Calculated properties

Ta3SeI7 [P6_3mc], under 2 GPa pressure by PBE+D3(BJ) -> atomic volume 28.4 Å^3/atom
Cs5AgSe3 [P-62m] by PET-OMat-S (machine-learned potential) -> atomic volume 48.1 Å^3/atom
PbZnTe2 [I4/mcm], under 8 GPa pressure by LDA -> atomic volume 23.8 Å^3/atom
Nb2O5 (diniobium pentoxide) [Cmmm], +0.8% strain applied along the [100] axis by PBEsol -> atomic volume 13.8 Å^3/atom; vs lab value: unstrained Nb2O5 (C2/c): volume = 11.91 Å³/atom (diffraction)
HgAl2SiO6 [P-3m1] by MACE-MPA-0+D3(BJ) (machine-learned potential) -> atomic volume 11.0 Å^3/atom
Ge3Si [P21/m] by PBEsol -> atomic volume 22.1 Å^3/atom
calcite-type scandium orthoborate, +1% (11-20) biaxial strain by PBE -> atomic volume 10.4 Å^3/atom; vs lab value: unstrained ScBO3 (R-3c): volume = 9.93 Å³/atom (diffraction)
RuPtRh2Al8 [C2/m] by revPBE -> atomic volume 17.6 Å^3/atom
NbWSe4 [P-3m1], -0.8% (0001) biaxial strain by r²SCAN+D3(BJ) -> atomic volume 21.0 Å^3/atom
PdAu7 [Cmmm], -3% strain applied along the [100] axis by PBEsol -> atomic volume 16.8 Å^3/atom
VNBr [Cmmm], under 6 GPa pressure by PBE -> atomic volume 14.5 Å^3/atom
NbSiC2 [P6_3mc], under 5 GPa pressure by PET-OMat-S (machine-learned potential) -> atomic volume 12.2 Å^3/atom
Hf3ZrO8 [I-42m] by PBEsol -> atomic volume 10.9 Å^3/atom
zinc-blende CdS [F-43m], at 2 GPa by PBE -> atomic volume 25.6 Å^3/atom; vs lab value: CdS (F-43m) at ambient pressure: volume = 24.81 Å³/atom (diffraction)
Ge5Si7 [P3m1] by PET-OMAD-S (machine-learned potential) -> atomic volume 21.0 Å^3/atom
ordered Mg0.5Zn0.5O [R-3m], -3% strain applied along the [0001] axis by PBEsol+D3(BJ) -> atomic volume 9.2 Å^3/atom